Calculated properties

cubic Ni2Ti [Fd-3m, cubic], -0.8% uniaxial strain along [001]
functional: PBEsol
average DOS within approximately ±0.2 eV of the Fermi level: 1.322 states/eV per atom
energy relative to the unstrained structure: 0.520 meV atom⁻¹
uniaxial tensile stress (negative in compression): -1.747 GPa

orthorhombic AsBi3Ga2In2 [Pmm2, orthorhombic]
functional: PET-OMat-S (machine-learned potential)
bulk modulus: 35 GPa

hexagonal Be5Ti [P6/mmm, hexagonal]
functional: optPBE-vdW
heat of formation: -0.2 eV atom⁻¹

tetragonal AuTiZr2 [P42/mmc, tetragonal]
functional: PBEsol+DMFT
maximum dynamically screened moment of a d shell in the paramagnetic state: 0.345 μ_B
max. instantaneous d moment: 1.680 μ_B
effective mass enhancement: 1.168

trigonal BaBiO6Sb [P312, trigonal]
functional: r2SCAN
volume per atom: 17 Å³/atom

tetragonal AsCsK2O4 [I-42m, tetragonal]
functional: r2SCAN
lattice parameter along the a axis: 6.396 Å
c lattice constant: 7.874 Å
D_calc: 3.609 g/cm3
mean nearest-neighbor separation: 2.126 Å

BaCaS2 [R-3m], +0.8% biaxial strain in the (0001) plane
functional: HSE06
theoretical minimum direct energy gap: 3.559 eV
energy relative to the unstrained structure: 0.983 meV atom⁻¹
avg. in-plane stress (+ = tension): 0.703 GPa

cubic Cs2O6OsSr [Fm-3m, cubic]
functional: LDA
electron effective mass m*: 0.75 m_e

NbNi2Al [P4/mmm]
functional: LDA
volume per atom: 12 Å³/atom

cubic AlN4Ti3 [Pm-3m, cubic]
functional: PET-OMAD-S (machine-learned potential)
bulk modulus: 283 GPa

trigonal HMgPRa [P3m1, trigonal], +1% biaxial strain in the (0001) plane
functional: HSE06
volume per atom: 23 Å³/atom

Mg2CaBN3 [P63/mmc]
functional: SevenNet-0 (machine-learned potential)
volume per atom: 14 Å³/atom

monoclinic C2F4LuSc3 [Cm, monoclinic]
functional: r2SCAN+SOC
remark: doubtful: it includes the strain energy of another functional's geometry
heat of formation: -2.7 eV atom⁻¹

Mg3Cd2ZnSe6 [P3m1]
functional: PET-OMat-S+D3(BJ) (machine-learned potential)
heat of formation: -0.9 eV atom⁻¹

orthorhombic AsCa2LiNaP [Pmm2, orthorhombic], 1 + 1 superlattice
functional: PET-OMat-S (machine-learned potential)
bulk modulus: 35 GPa

orthorhombic PbRh2Sn3 [Fmm2, orthorhombic]
functional: PBEsol+DMFT
maximum dynamically screened moment of a d shell in the paramagnetic state: 0.041 μ_B
max. instantaneous d moment: 1.156 μ_B
effective mass enhancement: 1.068

hexagonal HgO2Sr [P63/mmc, hexagonal], on the lattice of CaHgO2
functional: HSE06
theoretical electronic band gap: 3.8 eV

hexagonal B4HfY [P6/mmm, hexagonal], 1 + 1 superlattice
functional: PET-OMAD-S (machine-learned potential)
volume per atom: 11 Å³/atom

antiperovskite Mn4N [Pm-3m]
functional: r2SCAN
lowest ω_opt(Γ) (< 0 if imaginary): 188.6 cm^-1

tetragonal Cr2IrRh [P4/mmm, tetragonal]
functional: WC
average DOS within approximately ±0.4 eV of the Fermi level: 1.088 states/eV per atom

zinc-blende BP, -3% biaxial strain in the (110) plane, other dimensions held
functional: TM
theoretical minimum direct energy gap: 3.246 eV
experiment: BP (F-43m): smallest direct gap = 4.25 eV (film, photo- and electroreflectance)

ZnAl2O4 spinel [Fd-3m], -2% biaxial strain in the (110) plane
functional: PBEsol
lowest ω_opt(Γ) (< 0 if imaginary): 188.9 cm^-1
mean electronic dielectric constant ε∞: 3.457
n∞ (orientational average): 1.859
experiment: unstrained ZnAl2O4 (gahnite, Fd-3m): refractive index = 1.8 (at 589 nm, approximate value)

Al4AuCu [I422], on the lattice of Mg4AuCu
functional: HSE06
remark: doubtful
average DOS within approximately ±0.2 eV of the Fermi level: 0.281 states/eV per atom

orthorhombic HfSi [Cmcm, orthorhombic]
functional: r2SCAN
average DOS within approximately ±0.2 eV of the Fermi level: 0.243 states/eV per atom